Calculations on the Ca2CdO3(001) surface (Cmcm) with r2SCAN yield a surface energy σ of 0.67 J m-2.
With r²SCAN+rVV10, we obtain for B6P (boron subphosphide) (R-3m) a bulk modulus B of 209 GPa. Experimentally, B6P (R-3m) has a bulk modulus of 192 GPa (rhombohedral, alpha-boron related, powder, 300 K, synchrotron X-ray diffraction in diamond anvil cell).